Simulation summary

## Li12UN6 (R-3)
r2SCAN + SOC results
r2SCAN gap with the coupling: 1.53 eV

## ordered Ga0.5Al0.5N (P3m1)
r2SCAN + SOC results
r2SCAN gap with the coupling: 3.39 eV

## SnO2 (Pbcn)
r2SCAN + SOC results
r2SCAN gap with the coupling: 1.95 eV
lab value: SnO2 (tetragonal): band gap 3.6 eV (bulk value)

## YZnAsO (R-3m)
r2SCAN + SOC results
r2SCAN gap with the coupling: 1.02 eV
lab value: YZnAsO (P4/nmm): band gap 1.9 eV (optical)

## C2H6O2N4 (P21/c)
r2SCAN + SOC results
r2SCAN gap with the coupling: 3.30 eV

## Ba2Sr3CaTe6 (C2/m)
r2SCAN + SOC results
r2SCAN gap with the coupling: 1.73 eV

## CaH2P4O12 (P21/c)
r2SCAN + SOC results
r2SCAN gap with the coupling: 6.60 eV

## Na3IO4 (Pmn21)
r2SCAN + SOC results
r2SCAN gap with the coupling: 2.36 eV

## SnP2N4 (Cmm2)
r2SCAN + SOC results
r2SCAN gap with the coupling: 3.27 eV

## Cs3BiCl6 (C2/c)
r2SCAN + SOC results
r2SCAN gap with the coupling: 3.19 eV

## KAg2SbSe4 (I-42m)
r2SCAN + SOC results
r2SCAN gap with the coupling: 0.12 eV

## Sr2InNbO6 (C2/m)
r2SCAN + SOC results
r2SCAN gap with the coupling: 4.12 eV

## TlH2SCl (Pmma)
r2SCAN + SOC results
r2SCAN gap with the coupling: 2.79 eV

## C15H16ClNO2S (P-1)
r2SCAN + SOC results
r2SCAN gap with the coupling: 3.67 eV

## Rb3ScO3 (C2/m)
r2SCAN + SOC results
r2SCAN gap with the coupling: 3.13 eV

## SrHgF4 (P4/mmm)
r2SCAN + SOC results
r2SCAN gap with the coupling: 2.77 eV